Computed values

Within r²SCAN+D3(BJ)-ATM+SOC, CsScSeTe [R3m] is found to have a volume of 32.1 Å³/atom.
ordered AlAs0.4P0.6 [No. 160] (-0.75% equibiaxial strain in (0001)) was studied in r²SCAN+D4, where its volume equals 21.0 Å³/atom.
Hf1 O6 Sr2 Zr1 [No. 6] was studied in DFT-r2SCAN, where its volume equals 18.6 Å³/atom.
Cu1 F1 Se1 Sr1 [No. 129] (-1% [110] uniaxial strain) was studied in DFT-HSE06, where its volume equals 18.4 Å³/atom. Measurements on unstrained Cu1 F1 Se1 Sr1 (P4/nmm) find a volume of 18.25 Å³/atom (diffraction).